formula  symmetry  system  theory  remark  result  experiment
Zr2AsSe  No. 123  -  r2SCAN  -  E_form -1.2 eV per atom  -
rhombohedral alite (Ca3SiO5)  -  (10-11) slab  r2SCAN  -  surface energy σ 1.3 J/m2  -
Cs2MgGeTe4 (013) surface  No. 70  -  r2SCAN+rVV10  -  surface energy σ 0.2 J/m2  -
Te2O5  P21  temperature: 300  Boltzmann equation in PET-MAD, on a structure that the potential relaxed and DFT didn't  -  fractional contribution of the wave-like channel to κph at T = 300 K from the BTE using a machine-learning potential (MLP) 3.30 %; fraction of the scattering of heat-carrying phonons arising from four-phonon (4ph) processes at 300 K in a Boltzmann transport calculation with a machine learning interatomic potential (MLIP) 10.0 %; MLIP-BTE mean free path Λ50 at 50% thermal conductivity accumulation at 300 K 40.8 nm; MLIP lattice thermal conductivity in the a direction at 300 K from the phonon BTE 6.49 W m⁻¹ K⁻¹; κ_lat along the b axis at 300 K from the phonon Boltzmann equation with a machine-learned potential 8.46 W m⁻¹ K⁻¹; c-axis κ_lat at 300 K from Boltzmann transport with a machine-learned force field 2.89 W m⁻¹ K⁻¹  -
Ir2SnSb  No. 26  -  the Boltzmann equation for a metal (r2SCAN, scaled by Ziman's formula, with PBEsol's spin-orbit correction)  -  electrical resistivity due to phonon scattering at 77 K in the Ziman approximation, using r2SCAN with any correction for spin-orbit interaction 4.03 uOhm cm  -
3R-WS2  No. 160  gap: HSE06  MPB, on r2SCAN with the gap of HSE06  the shortest wavelength that was tried  minimum wavelength for anomalous GVD in a waveguide 887 nm  -
monoclinic Ga2Se3  -  -  phonons at Γ and the response to a field (r2SCAN)  -  zero-frequency dielectric constant ε(0) given to AMSET 10.5; effective POP energy 25 meV  -
Cu2HgSiS4  No. 82  -  HSE06  -  net magnetic moment μ 0.0 μB per atom  -
ZrTaSiBO8  No. 119  -  r2SCAN  -  proportion of the positive part of the thermal expansion coefficient α at 300 K cancelled by phonons with Grüneisen parameter γ < 0, from the r2SCAN functional 11 %; orientationally averaged coefficient of linear thermal expansion αL at 300 K from fully quasiharmonic r²SCAN calculations 3.4 ×10⁻⁶ K⁻¹  -
Nb2V3Ge  No. 194  -  r2SCAN with the coupling to phonons  -  γ (r2SCAN) 24.98 mJ/(mol K²)  -
Cs6CdIn6Sn6  R-3  (11-20) surface  r2SCAN  -  surface energy σ 0.2 J/m2  -
YAc2RhO7  Cmcm  -  r2SCAN  the magnetic order is undecided  maximum local magnetic moment 0.84 μB; volume magnetization μ0M 0.15 T; unsigned degree of spin polarisation at EF 100 %; energy gain of the FM state over the most stable alternative spin configuration 2.9 meV per magnetic atom  -
LiSc3C (310) surface  No. 221  -  r2SCAN  -  work function Φ 2.9 eV  -
ZrMoGe  P-62m  -  r2SCAN  -  cell volume per atom 18 A^3/atom  -
Hg3TeI4  No. 9  -  r2SCAN+rVV10  -  incompressibility 10 GPa  -
LuCl  No. 187  -  r2SCAN  -  ρ 8.22 g cm⁻³; energy above the convex hull of competing phases 349 meV per atom; cohesive energy per atom 4.18 eV per atom; N(EF) 0.07 per eV per atom  -
2H-MoS2 (0001) surface  No. 194  -  r2SCAN+rVV10  -  surface energy σ 0.2 J/m2  -
LiTi6C5O2  No. 166  -  r2SCAN  -  elastic shear modulus 144 GPa; modulus of elasticity 351 GPa  -
CdAlAsSe  P3m1  -  r2SCAN  -  elastic shear modulus 28 GPa; modulus of elasticity 72 GPa  -
Ga3SiAsTeSe2  P3m1  -  DD-r2SCANH with spin-orbit coupling  -  calculated energy band gap 1.1 eV  -
Sr2MgOsO6  I4/m  -  r2SCAN, harmonic  -  maximum phonon energy ħω_max (r²SCAN) 818 cm⁻¹; DFT (r2SCAN) frequency of the lowest-lying period-doubling lattice mode (imaginary taken as negative) 38 cm⁻¹; first phonon band gap edge ratio from r2SCAN (upper/lower, 1 when there is no gap) 1.03; harmonic ρc_v(298 K) from r2SCAN 2.7 MJ/(m³·K)  -
rock-salt PbSe  -  -  r2SCAN  -  E_form -0.7 eV per atom  formation enthalpy -102.9 kJ/mol, or -0.5332 eV/atom (298 K)
alpha-CuGaO2  -  -  the Wannier-Mott model (on r2SCAN's masses and permittivity)  -  Wannier–Mott exciton Rydberg energy Ry* 0.198 eV; Wannier exciton Bohr radius aX 6.7 Å  -
Ge9O3N10  No. 173  -  r2SCAN  -  elastic shear modulus 68 GPa; modulus of elasticity 169 GPa  -
CdGaAsS  No. 160  -  r2SCAN+rVV10  -  net magnetic moment μ 0.0 μB per atom  -
BaMgAsH  No. 129  -  HSE06  -  calculated energy band gap 2.0 eV  -
TlCuHfS3  No. 62  -  HSE06  -  calculated energy band gap 1.7 eV  -
OsSi  Pm-3m  -  r2SCAN  -  net magnetic moment μ 0.0 μB per atom  -
CdVO3  No. 2  -  derived from displacements and Berry phases for the dielectric response (r2SCAN+U)  -  mean polar phonon frequency 220 cm⁻¹  -
PbS  No. 126  -  optB86b-vdW  -  cell volume per atom 27 A^3/atom  PbS (Fm-3m): volume 26.15 Å³/atom (diffraction)
α-ZrSi  Pnma  -  r2SCAN  -  E_form -1.0 eV per atom  formation enthalpy -37 kcal/mol (FeB type, 298 K)
CuTe2  P-3m1  -  r2SCAN+rVV10  -  ρ 7.59 g cm⁻³; energy above the convex hull of competing phases 31 meV per atom; cohesive energy per atom 3.06 eV per atom; N(EF) 0.50 per eV per atom  -